formula  space group  case  functional  result  experiment
ordered Hg₀.₅Zn₀.₅S  R3m, #160  -  r2SCANh  theoretical bandgap 1.37 eV  -
GdBrCl  R3m, #160  U: 5, valence: 3  r2SCAN+U, with Gd³⁺ and U = 5 eV  position of the highest occupied 4f level (r2SCAN+U) -8.9 eV; lowest empty 4f level in r2SCAN+U 3.0 eV  -
ScCoF₆  C2, #5  -  r2SCAN+U  density 3.37 g/cm³; ΔE vs. competing phases 10 meV atom⁻¹  -
ordered P₂Br₃Cl₄  P1, #1  -  r2SCAN+D4  theoretical smallest direct band-gap energy Eg,dir 2.18 eV  -
Mn2Cl5  P21  -  r2SCAN+U+rVV10  volume 22.8 Å3/atom  -
Ti₂LiC  P6₃/mmc, #194  -  r2SCAN meta-GGA  largest atomic magnetic moment 0.27 Bohr magnetons; magnetisation μ0M 0.00 T; magnitude of the spin polarisation P at the Fermi energy 0.0 %; energy change from FM to the most stable non-FM ordering -10 meV per magnetic atom  -
K2FeF4  I4/mmm  -  HSE06 hybrid DFT  volume 16.3 Å3/atom  -
InCu₂NaI₆  C2/m, #12  -  r2SCAN+rVV10  volume 33.0 Å3/atom  -
Zn₂RbPS  I4mm, #107  -  r2SCAN meta-GGA  E_f -0.77 eV atom⁻¹  -
PaCsSe₃  R3̄m, #166  -  HSE06 hybrid DFT  theoretical smallest direct band-gap energy Eg,dir 1.59 eV  -
Co₂Rb₅F₁₂  P1̄, #2  -  r2SCAN+U  density 3.75 g/cm³; ΔE vs. competing phases 19 meV atom⁻¹  -
Cs2MnCl4  I4/mmm  -  r2SCAN+U+rVV10 fit to orders, mean field  molecular-field Néel point (fit to ordered spin states) 101 K  -
europium(II) iodide (EuI₂)  P2₁/c, #14  -  DFT (PBE)  largest atomic magnetic moment 6.92 Bohr magnetons; magnetisation μ0M 0.63 T; energy change from FM to the most stable non-FM ordering 1 meV per magnetic atom  -
Zn₂V₄O  P4/mmm, #123  -  r2SCAN meta-GGA  largest atomic magnetic moment 2.00 Bohr magnetons; magnetisation μ0M 0.00 T; magnitude of the spin polarisation P at the Fermi energy 0.0 %; energy change from FM to the most stable non-FM ordering -125 meV per magnetic atom  -
cobalt oxyhydroxide (CoO(OH))  R3m, #160  -  DFT (PBEsol)  volume 7.5 Å3/atom  CoO(OH) (P63/mmc): volume 7.77 Å³/atom (diffraction)
Be₁₅Cu₂Zr₂  R3̄m, #166  -  r2SCAN meta-GGA  magnetic moment 0.00 μB per atom  -